{"formula": "TiCuAl2(110) surface", "sg": "No. 123", "case": "8.1 Å thick", "xc": "rev-vdW-DF2", "density of states within about 0.2 eV of the Fermi energy [states/eV per atom]": 0.572}
{"formula": "nickel thiogallate", "case": "2D form", "xc": "PBEsol+U", "largest on-site spin moment [Bohr magnetons]": 1.576}
{"formula": "diantimony triselenide", "case": "2D form", "xc": "PBE", "electron affinity (EA) [eV]": 4.45}
{"formula": "K2Li8TaNbO10", "sg": "No. 1", "xc": "LDA", "E_f [eV/atom]": -2.57}
{"formula": "half-Heusler LuPtBi(110) surface", "case": "4.6 Å thick", "xc": "PET-OMat-S (machine-learned potential)", "surface energy σ [J/m²]": 0.88}
{"formula": "C49 titanium disilicide(001) surface", "case": "3.6 Å thick", "xc": "PBEsol", "density of states within about 0.2 eV of the Fermi energy [states/eV per atom]": 0.707}
{"formula": "Al3Co(111) surface", "sg": "No. 221", "case": "10.8 Å thick", "xc": "LDA", "average distance from each atom to its closest neighbor [angstrom]": 2.533, "slab thickness between the outermost nuclei [angstrom]": 8.848, "minimum nearest-neighbour distance [angstrom]": 2.467}
{"formula": "germanium(001) surface", "sg": "No. 96", "case": "H-passivated thin film, t = 8.9 Å", "xc": "HSE06", "electron affinity (EA) [eV]": 3.55}
{"formula": "zinc-blende CdS", "sg": "F-43m", "case": "(110) surface, 10.5 Å film", "xc": "LDA", "calculated VBM–CBM gap [eV]": 1.34, "lab value": "bulk CdS (F-43m): band gap = 2.5 eV"}
{"formula": "ordered Sn0.5Si0.5O2", "sg": "No. 4", "case": "P_O defect (site 1 of 4), 1 in every 16 substituted", "xc": "r2SCAN", "total spin magnetic moment of the cell [Bohr magnetons]": 1, "largest on-site spin moment [Bohr magnetons]": 0.398}
{"formula": "TiTaAl4(010) surface", "sg": "No. 38", "case": "5.8 Å thick", "xc": "PBE", "workfunction [eV]": 4.31}
{"formula": "zincblende copper monochloride", "sg": "No. 216", "xc": "HSE06+D3(BJ)", "calculated VBM–CBM gap [eV]": 2.34, "lab value": "band gap = 3.4 eV (0 K)"}
{"formula": "ordered Hf0.5Ti0.5Si2", "sg": "No. 2", "xc": "PBE", "density of states within about 0.4 eV of the Fermi energy [states/eV per atom]": 0.267}
{"formula": "delta-tungsten mononitride(11-20) surface", "sg": "No. 187", "case": "8.6 Å thick", "xc": "PBEsol", "density of states within about 0.2 eV of the Fermi energy [states/eV per atom]": 0.512}
{"formula": "MgSnBr6", "case": "sheet", "xc": "LDA", "electron affinity (EA) [eV]": 5.56}
{"formula": "GeCrTe3", "sg": "No. 148", "case": "2D form, 2-layer stack", "xc": "HSEsol", "electron affinity (EA) [eV]": 4.39}
{"formula": "Al3P2As(11-20) surface", "sg": "No. 156", "case": "9.9 Å thick", "xc": "MACE-MPA-0 (machine-learned potential)", "surface energy σ [J/m²]": 0.77}
{"formula": "Ga2Al2N3P", "sg": "No. 156", "case": "neutral N_P defect, 32-atom simulation cell, with respect to the elemental phases", "xc": "PET-MAD-S 1.6 (machine-learned potential)", "energy of formation [eV]": -2.32}
{"formula": "diiron trisulfide(0001) surface", "sg": "No. 167", "case": "7.0 Å thick", "xc": "PBE", "remark": "doubtful", "average distance from each atom to its closest neighbor [angstrom]": 2.285, "slab thickness between the outermost nuclei [angstrom]": 4.866, "minimum nearest-neighbour distance [angstrom]": 2.275}
{"formula": "In2PAs", "sg": "I-42d", "case": "(110) surface, 17.2 Å film", "xc": "r2SCAN", "surface energy σ [J/m²]": 0.65}
{"formula": "Cs2H2SeSO8", "sg": "Pc", "xc": "PBE0@PBE", "calculated VBM–CBM gap [eV]": 6.80}
{"formula": "ordered Zr0.5Ti0.5N(10-10) surface", "sg": "No. 166", "case": "4.5 Å thick", "xc": "PET-OMat-S (machine-learned potential)", "surface energy σ [J/m²]": 2.46}
{"formula": "beta-gallium sesquioxide(100) surface", "case": "12.1 Å thick", "xc": "HSE06@PBE", "calculated VBM–CBM gap [eV]": 3.65, "lab value": "bulk Ga2O3 (β, C2/m): optical gap = 4.7 eV (single crystal, (100) face, UV transmission)"}
{"formula": "LaPd2Sb2", "sg": "P4/nmm", "case": "neutral Sb vacancy (4-fold site), 30-atom cell, from the pure elements", "xc": "PBEsol", "energy of formation [eV]": 1.40}
{"formula": "Sn3Ge2C3", "sg": "Cmm2", "xc": "LDA", "E_f [eV/atom]": 0.76}
{"formula": "Ga5AlP5N", "sg": "Cm", "xc": "SevenNet-l3i5 (machine-learned potential)", "isotropic aggregate V_P [km/s]": 5.791, "polycrystalline transverse sound velocity [km/s]": 3.130, "Debye characteristic temperature from elastic data [K]": 390.6}
{"formula": "LiIn", "sg": "No. 221", "xc": "r2SCAN+D4", "remark": "doubtful: it includes the strain energy of another functional's geometry", "E_f [eV/atom]": -0.34}
{"formula": "Ba2ZrTaO6", "sg": "No. 225", "xc": "r2SCAN", "E_f [eV/atom]": -3.38}
{"formula": "potassium fluoride", "sg": "No. 225", "xc": "PBEsol", "atomic volume [Å^3/atom]": 18.6, "lab value": "volume = 19.11 Å³/atom (diffraction)"}
{"formula": "WMoS2Se2", "sg": "P3m1", "case": "neutral S vacancy (next to 3 Mo), 24-atom cell, from the pure elements", "xc": "optB88-vdW", "remark": "doubtful: it includes the strain energy of another functional's geometry", "energy of formation [eV]": 3.27}
{"formula": "alpha-Sr2VO4", "xc": "revPBE", "atomic volume [Å^3/atom]": 13.7, "lab value": "volume = 13.22 Å³/atom (diffraction)"}
{"formula": "aluminum orthoniobate", "sg": "No. 60", "xc": "r2SCAN+rVV10", "E_f [eV/atom]": -3.13}